DFT results

At the PBE level, a (0001) thin film of RhPd2 (around 14 Å thick, {111} surface in the parent cubic setting, substitutional Pt on the outermost Pd sites) shows a density of states within about 0.2 eV of the Fermi level of 2.014 states/eV per atom, a spin polarisation near the Fermi level of -2.98 % and a largest spin moment on one atom of 0.148 μB.

According to revPBE, a (110)-oriented Fe2CoPd surface in P4/mmm (7.6-Å-thick slab) has a work function of 4.3 eV.

At the LDA level, a (100)-oriented α-PbO2-type TiO2 surface (6.8-Å-thick slab) shows a computed band gap of 2.5 eV. In experiments on TiO2 (Pbcn), the optical gap is 3.18 eV (nanostructure, roughly, taken as an indirect gap, at an unstated temperature, by EELS and diffuse reflectance, on a nanocrystalline powder).

According to LDA, MoSeTe in R3m has a computed band gap of 0.6 eV.

At the HSE06 level, the (010) surface of In3PAsSb in Cm (6.6 Å film) shows a computed band gap of 1.0 eV.

According to SevenNet-0 (machine-learned potential), GeSi2C2Sn in P3m1 has an elastic constant C44 of 37.11 GPa.

At the r²SCAN+D3(BJ) level, a two-dimensional crystal of BiSb5Se2Te7 in Cm (thickness 1 layer) shows a hole mass (harmonic mean over directions) of 0.412 m_e.

According to r2SCAN, the neutral Va_Zn defect in TiZnTe4 in P2/m (24-atom supercell) has a density of states within about 0.4 eV of the Fermi level of 0.467 states/eV per atom.

According to PBEsol+U, the (101) surface of NiO in P42/mmc (7.3 Å film) has an electron affinity of 4.9 eV. When NiO (Fm-3m) is measured, the electron affinity is 1.8 eV.

At the HSE06@PBE level, Mg3STe2 in P3m1 shows a computed band gap of 2.5 eV.

According to rVV10, the (10-10) surface of Ti2Ga in P63/mmc (15.5 Å film) (remark: doubtful: it includes the strain energy of another functional's geometry) has a surface energy of 2.2 J/m².

According to PET-MAD-S 1.6 (machine-learned potential), Ga2Al2Sb3As in P3m1 (remark: doubtful: the cell and its end members may not have kept one structure) has an energy of mixing from GaAlSb2 and GaAlAs2 in the P3m1 structure of 16.14 meV/atom.

At the PBE level, the Se_P defect in WP in I4_1md (site fraction 1/18) shows a density of states within about 0.4 eV of the Fermi level of 0.510 states/eV per atom.

At the LDA level, the Zn_Al defect (site 2 of 2) in In4Al2N5P in Cm (site fraction 1/4) (remark: doubtful: it includes the strain energy of another functional's geometry) shows a substitution energy of 2.2 eV.

At the LAK level, a (11-20)-oriented Pb2SSe surface in R-3m (8.5-Å-thick slab) shows an electron affinity of 3.2 eV.

At the HSE06@PBE level, the (100) surface of Al3As2Bi in I-4m2 (10.4 Å film) shows a computed smallest direct gap of 1.361 eV.